RPBE+D3 predicts that a sheet of GeSSe (P3m1) (1 layer) has a heat of formation of -0.13 eV/atom.

GGA-PBE gives TaNbN$_{2}$(10$\bar{1}$0) (P$\bar{3}$m1, No. 164) (10.0 Å film) a workfunction of 4.33 eV.

GGA-PBEsol gives an Ag atom occupying a Mg lattice site in MgAl$_{7}$ (R$\bar{3}$m, No. 166) (1 in 4) a N(E) within ~0.4 eV of E$_{F}$ of 0.396 states/eV per atom.

GGA-PBEsol predicts that PtAl$_{4}$(110) (I4/m, No. 87) (8.8 Å film) has a workfunction of 4.44 eV.

HSE predicts that rhombohedral germanium telluride (remark: doubtful: the k-points may have missed a band edge, or a crossing of bands) has a calculated energy band gap of 0.84 eV. In experiments on GeTe (R3m), the optical gap is 0.5 eV.

GGA-PBEsol gives VNbO$_{4}$(010) (P2$_{1}$/c, No. 14) (9.4 Å film) a net spin moment of 0.33 μ_B/atom.

DFT-LDA predicts that an atomically thin sheet of PbSn$_{3}$O$_{4}$ (P4mm, No. 99) (1 layer) has a calculated energy band gap of 2.72 eV.

HSE06@PBE predicts that pyrite-type zinc diselenide (Pa$\bar{3}$, No. 205) has a calculated smallest valence-to-conduction band gap at the same k-point of 1.775 eV.

PBE0@PBE predicts that the (0001) surface of corundum-type In2O3 (R-3c) (7.4 Å film) has a calculated energy band gap of 3.60 eV. Experiment gives bulk In2O3 (corundum (α), R-3c) an optical gap of 3.7 eV.

revPBE+D3(BJ) gives a sheet of β-PbO (Pbcm) (1 layer) a calculated smallest valence-to-conduction band gap at the same k-point of 2.801 eV. When bulk PbO (P4/nmm) is measured, the smallest direct gap is 2.84 eV (300 K, optical absorption).

GGA-PBEsol gives a Sn atom occupying a Cr lattice site in Ti$_{2}$CrN$_{3}$ (P$\bar{3}$m1, No. 164) (1 in 4) a substitution energy of 3.71 eV.

r2SCAN+rVV10 predicts that a film with its surfaces parallel to the (001) planes of BaLa$_{2}$HfO$_{6}$ (about 9 Å thick (on the ordered crystal's own axes), with Y for the outermost La) has a CBM depth below vacuum of 1.26 eV.

PET-OMat-S (machine-learned potential) predicts that SnGe$_{3}$ (P3m1, No. 156) has an ω$_{max}$(Γ) of the simulation cell of 250.3 1/cm.

GGA-PBE gives a (110) slab of lanthanum tantalate (LaTaO$_{4}$) (C2/m, No. 12) (7.7 Å film) a CBM depth below vacuum of 1.84 eV.

DFT-LDA gives the (110) surface of zinc-blende GaSb (F-43m) (4.4 Å film) a CBM depth below vacuum of 3.98 eV. In experiments on it, the electron affinity is 4.06 eV (single crystal, (110) face, photoelectric threshold minus gap).

HSEsol gives Pb$_{2}$TeS(11$\bar{2}$0) (R$\bar{3}$m, No. 166) (4.4 Å film) a CBM depth below vacuum of 3.16 eV.